First-principles data

MgGe2 (R-3m) by PBEsol => bulk modulus B0 56 GPa
LaMoO4 (I41/amd) by MACE-MPA-0 (machine-learned potential) => bulk modulus B0 97 GPa
Rb2O (rubidium oxide) (Fm-3m), on the lattice of K2O by PBEsol => bulk modulus B0 57 GPa
ilmenite-type MgSnO3 (R-3) by rigid-ion Morse (force field) => bulk modulus B0 150 GPa
Rb3NaAg2Bi2 (Pm) by r²SCAN => bulk modulus B0 16 GPa
CaMoO4 (I41/a), at 16 GPa by r²SCAN => bulk modulus B0 156 GPa [experimental value: CaMoO4 (I41/a) at ambient pressure: bulk modulus 83 GPa]
Ge13C (Imm2) by PET-OMAD-S (machine-learned potential) => bulk modulus B0 71 GPa
Ti3WCu2 (P4/mmm) by r²SCAN => bulk modulus B0 152 GPa
Rb2NaFeBr6 (Fm-3m), on the lattice of Cs2NaFeBr6 by PBEsol => bulk modulus B0 17 GPa
rock-salt GaP (Fm-3m) by r²SCAN => bulk modulus B0 99 GPa [experimental value: GaP (F-43m): bulk modulus 88.7 GPa]
Mn6CAs2 (P-31m), at 10 GPa by PBEsol => bulk modulus B0 256 GPa
Rb2CdSiTe4 (I-42m) by PBEsol => bulk modulus B0 18 GPa
RuCo3Ni2 (Amm2) by PET-OMat-S (machine-learned potential) => bulk modulus B0 181 GPa
SrAu4Sn (F-43m) by PET-OMat-S (machine-learned potential) => bulk modulus B0 77 GPa
MnFe2Ge3 (Cmmm) by r²SCAN => bulk modulus B0 115 GPa
Sr2AuP (R3m) by LC-ωPBE+SOC => bulk modulus B0 31 GPa